- CuZn$_2$Y$_2$ in #12: PBEsol D$_{calc}$ 6.213 g cm⁻³, avg. NN distance r$_{NN}$ 2.635 Å, a-axis length 9.775 Å, b-axis length 4.362 Å, c-axis lattice parameter 10.42 Å, interaxial angle β in the conventional cell 116.5 °
- Mn$_2$NbTe$_6$ in #12: HSE06 computed band gap E$_g$ 0.00 eV
- GaMn$_2$AgSe$_4$ in #121: r²SCAN (remark: not the ground state) volume per atom 25.2 Å^3/atom
- 3R-tantalum diselenide, at a pressure of 6 GPa: HSE06+D3(BJ) computed band gap E$_g$ 0.00 eV [experimental value: TaSe2 (R3m) at ambient pressure: band gap = 0 eV (a metal, no gap)]
- C$_8$H$_{12}$ in #15, at a pressure of 4 GPa: PBEsol+D3(BJ) m$_e$* 1.11 mₑ
- CaSr$_2$BN$_3$ in #123: RPA@r²SCAN formation enthalpy -1.07 eV atom⁻¹
- CoTi$_6$S$_2$ in #189: RPA@r²SCAN formation enthalpy -0.83 eV atom⁻¹
- SC16 gallium(III) arsenide, +2% uniaxial deformation along [110]: r²SCAN D$_{calc}$ 5.628 g cm⁻³, avg. NN distance r$_{NN}$ 2.417 Å, shortest As–neighbor distance in the first coordination shell 2.413 Å, longest As bond length in the first coordination shell 2.546 Å, mean transverse strain ε$_{trans}$ -0.387 % [experimental value: unstrained GaAs (cubic, F-43m): density = 5.3 g/cm³ (single crystal)]
- Cd7Al in Fm-3m: PBEsol+D3(BJ)-ATM (remark: without LO-TO splitting) top zone-centre optical mode 189 cm^-1
- Zn$_2$BeSSe$_2$ in #44: PBEsol (remark: without LO-TO splitting) top zone-centre optical mode 525 cm^-1
- WIn$_6$O$_{12}$ in #148: PBEsol volume per atom 12.4 Å^3/atom [experimental value: volume = 12.19 Å³/atom (diffraction)]
- SnTi$_2$Si$_3$C$_6$ in #1: HSE06 (remark: doubtful: this method may have relaxed the cell to another structure than the given one) computed minimum direct band gap 0.870 eV
- Al$_3$InP$_4$ in #139: GFN1-xTB (tight binding) elastic constant C$_{44}$ 19.87 GPa, Poisson's ratio ν$_H$ in the Hill approximation 0.324, longitudinal wave velocity of the polycrystalline aggregate 6.190 km/s, aggregate shear-wave velocity V$_S$ 3.159 km/s, Debye temperature from elastic constants 400.5 K
- SnPbS$_3$ in #63: PBEsol computed minimum direct band gap 0.807 eV [experimental value: SnPbS3 (orthorhombic, Pnma): band gap = 1.05 eV]
- GaAl$_3$Os$_2$ in #5: PBEsol Debye temperature from elastic constants 457.3 K, directionally averaged hole effective mass (harmonic mean) 0.185 mₑ
- lutetium dodecaboride (LuB$_{12}$) in #225: LDA+SOC computed band gap E$_g$ 0.00 eV [experimental value: band gap = 0 eV (a metal, no gap)]
- TaZr$_3$Ge$_2$ in #164: PBEsol DOS near E$_F$ (about ±0.2 eV) 0.611 states/eV per atom
- Pd$_2$RhIr$_5$Zr$_8$ in #8, using the Zr$_8$Ir$_5$RhCo$_2$ cell parameters: PBEsol avg. NN distance r$_{NN}$ 2.635 Å, average nearest-neighbor distance at the 11-coordinate Pd site 2.851 Å
- C$_{23}$H$_{11}$F$_5$O$_2$S$_2$ in #2, at a pressure of 1.5 GPa: r²SCAN+D3(BJ) (remark: doubtful: the cell isn't fully relaxed; without LO-TO splitting) top zone-centre optical mode 3286 cm^-1
- C$_3$BrN in #11, at a pressure of 3 GPa: rev-vdW-DF2 m$_e$* 0.79 mₑ
- TaZrHfO$_6$ in #65: PBEsol formation enthalpy -3.18 eV atom⁻¹
- C$_8$H$_6$I$_4$ in #2, at a pressure of 6 GPa: r²SCAN+D3(BJ) directionally averaged hole effective mass (harmonic mean) 0.772 mₑ
- Cd$_5$BeTe$_6$ in #156: PET-OMat-S (machine-learned potential) bulk modulus K 37 GPa
- Pb$_8$S$_5$SeTe$_2$ in #10: HSE06 computed minimum direct band gap 0.665 eV